CdSnO₂ in Cm by rev-vdW-DF2 → unit-cell parameter a 5.271 Å, unit-cell edge length b 4.756 Å, lattice parameter c 10.35 Å, calculated density 6.755 g/cm3, mean nearest-neighbour distance 2.188 Å, conventional unit cell angle β 94.49 °
SnCuInAg in Pm, +1.2% biaxial strain in the (001) plane by GGA-PBEsol → cell volume per atom 19 A^3/atom
GeSc₂TiO₆ in R3, +2% biaxial strain in the (0001) plane by r²SCAN (remark: doubtful) → hole effective mass m_h* harmonically averaged over directions 5.309 mₑ
Al₃Ta₃C₅ in P6₃/mmc by optB88-vdW → density of states within about 0.4 eV of the Fermi energy 0.258 states/eV per atom
B₂NAs in P3m1, on the lattice of B2NP by rev-vdW-DF2 → mean nearest-neighbour distance 1.870 Å, d_avg (As site to first-shell neighbours) 2.316 Å
PbHg5S2Se4 in Cm by MACE-MPA-0 (machine-learned potential) (remark: without LO-TO splitting) → maximum zone-center phonon frequency (no LO-TO splitting) 221 cm⁻¹
WS₂ (tungsten disulphide) in P6₃/mmc, +3% biaxial strain in the (0001) plane by PBE+D3(BJ) → out-of-plane strain normal to (0001) -0.932 %
In2GaAlO6 in P-6m2, +2% biaxial strain in the (11-20) plane by rSCAN (remark: doubtful) → hole effective mass m_h* harmonically averaged over directions 1.987 mₑ
NbCuO₃ in R3̄c by SevenNet-l3i5+D3(BJ) (machine-learned potential) → cell volume per atom 11 A^3/atom [experiment: NbCuO3 (C2/m): volume 13.54 Å³/atom (diffraction)]
Sn₂Cu₃Ni₃ in Pmm2, +1% biaxial strain in the (001) plane, other dimensions held by GGA-PBE → density of states within about 0.2 eV of the Fermi energy 0.560 states/eV per atom, strain-induced change in total energy 2.284 meV atom⁻¹
Sn7Ge3Si6 in Pm, +1.5% biaxial strain in the (010) plane by GGA-PBEsol → density of states within about 0.4 eV of the Fermi energy 0.189 states/eV per atom, strain-induced change in total energy 3.723 meV atom⁻¹, mean in-plane stress σ_∥ (positive = tensile) 1.637 GPa
Si₆C in R3m, -2.25% uniaxial strain along [11-20] by PET-OMat-S (machine-learned potential) → cell volume per atom 17 A^3/atom
NiRu₂Pt in P6̄m2 by GGA-PBEsol → formation energy 0.2 eV/atom
NiGa2S4 in C2/m by B3LYP → highest spin moment of any atom 1.416 Bohr magnetons
CuSe (copper monoselenide) in P6₃/mmc, started as NiAs type by rev-vdW-DF2 (remark: doubtful: it includes the strain energy of another functional's geometry) → relative total energy (P63/mmc phase taken as zero) 30.31 meV atom⁻¹
1T-NiTe2 in P-3m1, -1% biaxial strain in the (0001) plane by PBE+D3(BJ) (remark: doubtful: the average over energy may be far from the value at the Fermi level itself, and can even change the other way) → density of states within about 0.2 eV of the Fermi energy 0.534 states/eV per atom
InCaRbP₂ in P4̄m2 by PET-MAD-S 1.6 (machine-learned potential) → cell volume per atom 34 A^3/atom
CdPbTe₂ in R3̄m by LDA (remark: doubtful) → density of states within about 0.2 eV of the Fermi energy 0.146 states/eV per atom
AlGa₂YN₄ in Pm, -2.4% biaxial strain in the (001) plane, other dimensions held by LDA → mean nearest-neighbour distance 1.901 Å, minimum distance from Y to its nearest neighbors 2.094 Å, maximum first-shell Y–neighbour separation r_max 2.247 Å
WVNbHfO₈ in Pmmm by GGA-PBEsol → formation energy -2.5 eV/atom
CuAuCs₆O₂ in P6̄m2, +0.5% biaxial strain in the (0001) plane by GGA-PBEsol (remark: doubtful) → mean in-plane stress σ_∥ (positive = tensile) 0.161 GPa
TiHfSnPbO₆ in F4̄3m by SCAN → hole effective mass m_h* harmonically averaged over directions 0.429 mₑ
BiRbCs₂F₆ in Fm3̄m by PET-OMAD-S (machine-learned potential) → lowest zone-center optical phonon frequency (negative if imaginary) -85.84 cm⁻¹
TaWS₃Se, sheet by GGA-PBEsol (remark: doubtful) → vacuum work function 5.8 eV